With r²SCAN+rVV10, we obtain for Br4Hg2InTl (space group No. 1) a mean atomic volume of 33.4 A^3/atom.
With DFT (r2SCAN), we obtain for 119Sn Mössbauer spectroscopy of O12P3Sn4 (space group No. 173) a site-averaged isomer shift δ_IS (CaSnO3 or SnO2 reference) of 2.98 mm/s.
With hybrid DFT (HSE06), we obtain for C10H8Cl2O4 (space group P-1) a calculated smallest direct gap of 4.38 eV and a calculated band gap including spin-orbit coupling of 4.35 eV.
Calculations on B2GaMg2Ni5 (space group No. 127) with DFT (r2SCAN) yield an imaginary part of the interband dielectric function at 3 eV of 8.6 and an imaginary part of the interband dielectric function at 5 eV of 8.5.
Calculations on Cr3IrZr2 (space group No. 63) with DFT (r2SCAN) yield a total magnetic moment per atom of 0.32 Bohr magnetons per atom.
With r²SCAN+rVV10, we obtain for Cl8Rb2Zr (space group No. 12) an energy spacing of the two uppermost valence bands of 0.11 eV.
With DFT (r2SCAN), we obtain for GeMnYb (space group No. 62) a nearest-neighbour Mn–Ge distance of 2.61 Å and a nearest-neighbour Yb–Ge distance of 3.00 Å.
With DFT (r2SCAN), we obtain for Ga2NbTi3 (space group No. 123) a nearest-neighbour Ti–Ga distance of 2.73 Å and a nearest-neighbour Ti–Nb distance of 2.80 Å.
Calculations on Ba2Co5Ge4 (space group C2/m) with DFT (r2SCAN) yield a mean atomic volume of 19.4 A^3/atom.
With DFT (r2SCAN), we obtain for CuFe2Sc5 (space group No. 140) a mean atomic volume of 19.4 A^3/atom.
Calculations on AuFe4Nb (space group No. 216) with DFT (r2SCAN) yield an imaginary part of the interband dielectric function at 3 eV of 16 and an imaginary part of the interband dielectric function at 5 eV of 9.6.
Calculations on CsPuS4V (space group No. 11) with r²SCAN+rVV10 yield a mean atoms-in-molecules (AIM) basin volume for Cs of 37.9 Å³, a mean atoms-in-molecules (AIM) basin volume for Pu of 20.3 Å³, a mean atoms-in-molecules (AIM) basin volume for V of 9.9 Å³ and a mean atoms-in-molecules (AIM) basin volume for S of 30.3 Å³.
With DFT (r2SCAN), we obtain for Ca2CoGa3 (space group No. 194) a mean atomic volume of 18.7 A^3/atom.
Calculations on CuNiScSi2 (space group No. 119) with DFT (r2SCAN) yield a mean atomic volume of 14.1 A^3/atom.
With r²SCAN+rVV10, we obtain for AuF2 (gold difluoride) (space group No. 64) a hole eff. mass (c direction) of 0.70 m₀, a hole effective mass along the a axis of 1.7 m₀ and an effective mass of holes in the b direction of 13 m₀.
Calculations on Cu2EuSi2 (space group No. 139) with DFT (r2SCAN) yield a Si 3p orbital occupancy per atom of 3.1 and a centroid of the occupied Si 3p PDOS (E_F = 0) of -3.20 eV.
Calculations on BaYFe2O5 (space group Pmma) with r²SCAN+U yield a shear modulus μ of 62.3 GPa, a Young's modulus E of 163 GPa, a Poisson's ratio σ of 0.31, a theoretical density of 5.91 g/cm^3, an incompressibility K of 136 GPa and a universal anisotropy factor A_U of 1.0.
With DFT (r2SCAN), we obtain for In (indium) (space group No. 63) a main component V_zz of the EFG tensor at In of -5.58 ×10²¹ V/m², an EFG asymmetry (In) of 0.13, an In quadrupolar coupling constant C_Q (absolute value) of 104 MHz and a maximum indium nuclear quadrupole resonance (NQR) frequency of 17.3 MHz. Experiment gives In (I4/mmm) a quadrupole coupling of 45.24 MHz (for In, for ¹¹⁵In, at 4.2 K, by nuclear quadrupole resonance, on a polycrystal).
With r²SCAN shifted to the HSE06 gap+SOC, we obtain for AlBiGa2S6 (space group No. 15) a calculated onset energy in excess of the band gap E_g of 0.14 eV, a threshold energy for direct absorption of 10 per micrometer of 2.49 eV, an optical absorption coefficient for vertical transitions at a wavelength of 589 nm of 1.5 per μm and a theoretical maximum power conversion efficiency of a 0.5 μm thick solar cell from direct absorption of 19.6 %.
Calculations on B4O12Sb2Sr (space group No. 15) with DFT (r2SCAN) yield a band gap pressure coefficient of 78.8 meV/GPa, a calculated volume deformation potential of the band gap a_V of -6.23 eV and an incompressibility K of 79.2 GPa.
With r²SCAN+rVV10, we obtain for C4H5EuN2O7S (space group No. 14) a S 3p orbital occupancy per atom of 1.2 and a centroid of the occupied S 3p PDOS (E_F = 0) of -6.83 eV.
Calculations on Rh5Ga2Si (space group Pbam) with DFT (r2SCAN) yield an imaginary part of the interband dielectric function at 3 eV of 13 and an imaginary part of the interband dielectric function at 5 eV of 7.0.
Calculations on La2Mg16Bi (space group R3m) with DFT (r2SCAN) yield a Bi 6p orbital occupancy per atom of 4.5 and a centroid of the occupied Bi 6p PDOS (E_F = 0) of -3.08 eV.
With DFT (r2SCAN), we obtain for Fe6IrNi (space group No. 123) a CIE 1976 lightness of 82, a CIELAB a* of -2, a b* (CIELAB color) of 6 and a C*_ab of 7.